First-principles data

Formula, Space group, System, Functional, Remark, Theoretical VBM–CBM gap [eV], lab value
WS₂, -, "2D sheet, +1% biaxial strain in its plane", HSE, -, 2.07, -
SnSi₃, "R3m, #160", -, GW (G₀W₀@PBE), -, 0.62, -
Ga₃Y₂N₅, "I4/mmm, #139", -, GGA-PBEsol, -, 0.39, -
ZrSSe, "P3m1, #156", -, GW (G₀W₀@PBEsol), -, 1.07, "ZrSSe (alloy, P-3m1): band gap = 1.32 eV (optical absorption)"
thortveitite-type In₂Si₂O₇, -, -, HSE06@PBE, -, 4.70, -
LaTaO4, Cmc21, -, HSE06@PBE, -, 5.27, -
h-BN, -, +1.2% uniaxial strain along [1-100], HSE06@PBE, -, 4.76, "unstrained BN (hexagonal, P63/mmc): band gap = 6.4 eV (approximate)"
GaTaP, "P6̄2m, #189", -, SCAN, -, 0.00, -
Bi₂Sn₂Ni₃, "Cm, #8", "+2% uniaxial strain along [100], other dimensions held", r²SCAN, -, 0.00, -
Zn3S2Se, P3m1, -, GGA-PBE, -, 1.61, -
ScPb2NbO6, Amm2, -2% biaxial strain in the (001) plane, PBE0, "doubtful: the step to a band edge, which was taken from another method's bands, may not hold here", 4.43, "unstrained ScPb2NbO6 (alloy, Pm-3m): band gap = 3.2 eV (optical absorption edge)"
BiRbO₂, "R3̄m, #166", -, optB88-vdW, -, 0.89, -
Ti₄HfSe₁₀, "P3̄m1, #164", +1.2% biaxial strain in the (0001) plane, GGA-PBE, -, 0.00, -
AgAuPd₂, "C2/m, #12", at 15 GPa, PW91, -, 0.00, -
TiSSe, "P3m1, #156", on the lattice of HfSSe, HSEsol, -, 0.94, -
W2S3Se, -, sheet, WC, -, 1.84, -